Compound  Symmetry  System  Functional  Remark  Result  experiment
PdAuSn8  C2  Bi substituting for Sn (site 1 of 2), 1 in 24  r²SCAN  -  DOS within ~0.4 eV of E_F 0.371 states/eV per atom  -
Ca2Pt3O8  R-3m  -  PBE  -  calculated band gap 1.07 eV  -
WN (10-10)  P6_3mc  7.5 Å thin film  LDA  -  surface formation energy 1.77 J m⁻²  -
ScCu2AlO4  P2/m  neutral scandium-site vacancy (VSc), 32-atom supercell, referenced to the pure elements  PBE  -  defect formation enthalpy ΔH_f 9.61 eV  -
Lu2NbVO8  I-4  neutral interstitial lithium (Li_i), periodic cell with 24 atoms  LAK  -  total spin magnetic moment of the cell 1 μB; maximum local spin moment 0.541 μB  -
WMoO6  P4/nmm  neutral O vacancy (next to 1 W), 32-atom cell  PBEsol  -  calculated max. energy gap near E_F 0.316 eV; calculated HOMO-LUMO energy gap ΔE_HL 0.000 eV  -
ThPt2Si2  Immm  neutral silicon antisite on the platinum site (SiPt), -1.2% biaxial strain in the (100) plane, 25-atom supercell  PBEsol  -  mean outward NN displacement Δr around the defect 0.074 Å; max. displacement of host atoms 0.111 Å  -
PbSe  -  slab model of the (110) surface, approximately 9 Å thick, with Sn on the outermost Pb sites  LAK  -  ionization potential (IP) 5.02 eV  -
Ta2C  -  (10-10) film, about 8 Å thick, with Nb for the outermost Ta  PBE  -  workfunction 3.10 eV  -
omega-Zr (0001)  -  5.2 Å thin film  ADP (force field)  -  surface formation energy 1.25 J m⁻²  Zr (α (hcp), P63/mmc): mean surface energy = 1.9 J/m²
MgZn2O3  Ama2  -  PBE  -  mass per unit volume 3.737 g/cm³; average nearest-neighbor distance ⟨d_NN⟩ 1.990 Å; length of lattice vector a 5.673 Å; lattice parameter b 7.998 Å; c-axis length 7.954 Å; average distance from Mg to its 4 nearest neighbors 1.986 Å  -
GaAl2Sb3 (010)  Imm2  19.6 Å thin film  LAK  -  EA 3.87 eV  -
Li2BiNbO6  R-3  (11-20) surface, 10.5 Å film  PBE  -  ionization potential (IP) 7.12 eV  -
NbWS2Se2  Cm  atomically thin sheet, 1-layer slab  PBE+D3(BJ)  -  ΔH_f -0.77 eV per atom  -
ordered Sn0.5Ge0.5S0.5Te0.5  R3m  phosphorus substitutional on tellurium (PTe), 1-in-7 replacement  LAK  doubtful: it includes the strain energy of another functional's geometry  energy of substitution 0.62 eV  -
wurtzite AlP  P63mc  (10-10) surface, 10.0 Å film  HSE06@PBE  -  calculated band gap 2.59 eV  bulk AlP (zincblende, F-43m): band gap = 2.45 eV (298 K, indirect)
Li2PbGeS4 (100)  I-42m  16.2 Å thin film  r²SCAN  -  average nearest-neighbor distance ⟨d_NN⟩ 2.372 Å; height difference between the highest and lowest nuclei in the film 15.81 Å; smallest interatomic separation 2.189 Å  -
PdAu  R-3m  Pt substituting for Au, under +1% of biaxial strain in the (0001) plane ({111} on the underlying cubic axes), 12.5% Pt  PBEsol  doubtful  DOS within ~0.4 eV of E_F 0.825 states/eV per atom  -
ScAl5N6  Cm  neutral nitrogen-site vacancy (VN) (site 1 of 6), periodic cell with 36 atoms  PBEsol  -  total spin magnetic moment of the cell 0.999 μB; maximum local spin moment 0.223 μB  -
Cs2LiGaH5F  Cm  -  PBEsol  -  polycrystalline shear modulus in the Voigt-Reuss-Hill approximation 10.71 GPa; E_Hill 25.96 GPa; highest Γ-point phonon frequency of the simulation cell 1585 1/cm; ν_VRH 0.212; polycrystalline longitudinal elastic wave velocity v_l 2.784 km s⁻¹; shear sound speed (polycrystalline) 1.683 km s⁻¹  -
ordered In0.5Ga0.5P0.5Sb0.5  Pmm2  neutral phosphorus antisite on the antimony site (PSb), (001) biaxial strain ε = -1.6% (indexed on the ordered crystal's axes), 32 atoms per cell, elemental reference states  SevenNet-0 (machine-learned potential)  -  defect formation enthalpy ΔH_f -0.33 eV  -
Li5NCl2  R-3m  oxygen substitutional on nitrogen (ON), 1-in-4 replacement  r²SCAN  doubtful  total spin magnetic moment of the cell 0.481 μB; maximum local spin moment 0.011 μB  -
RuNiAl3 (100)  I4mm  9.2 Å thin film  PBEsol  -  DOS within ~0.2 eV of E_F 0.485 states/eV per atom  -
ordered MoS1.5Te0.5  P3m1  selenium substitutional on tellurium (SeTe), 1-in-4 replacement  LDA  doubtful: it includes the strain energy of another functional's geometry  energy of substitution -0.95 eV  -
Cu2GeSe3  Cc  -  PET-MAD-S 1.6 (machine-learned potential)  -  V/N 21.6 A^3/atom  volume = 21.48 Å³/atom (293 K, diffraction)
TiSi2O6  C2  niobium substitutional on titanium (NbTi), 1-in-4 replacement  PBEsol0  -  calculated max. energy gap near E_F 4.431 eV; calculated HOMO-LUMO energy gap ΔE_HL 2.349 eV; total spin magnetic moment of the cell 1 μB; maximum local spin moment 0.730 μB  -
Zn2PBr  R3m  -  LDA  -  ΔH_f -0.48 eV per atom  -
ZrTaC2  P4/mmm  (110) surface, 4.6 Å film  PBEsol  -  workfunction 3.13 eV  -
Ti2NbCN2  P3m1  selenium substitutional on carbon (SeC), 1-in-4 replacement  PBE  -  DOS within ~0.4 eV of E_F 0.436 states/eV per atom  -
CuAlSnO4  Imma  -  SevenNet-0 (machine-learned potential)  -  polycrystalline shear modulus in the Voigt-Reuss-Hill approximation 28.61 GPa; E_Hill 79.80 GPa; highest Γ-point phonon frequency of the simulation cell 559.2 1/cm  -
CaF2  Fm-3m  -  HSE06@PBE  -  calculated band gap 9.44 eV  band gap = 12.1 eV
α-SnO  P4/nmm  sheet, 1 layer  r²SCAN  -  calculated minimum direct band gap 3.650 eV  bulk SnO (P4/nmm): smallest direct gap = 2.27 eV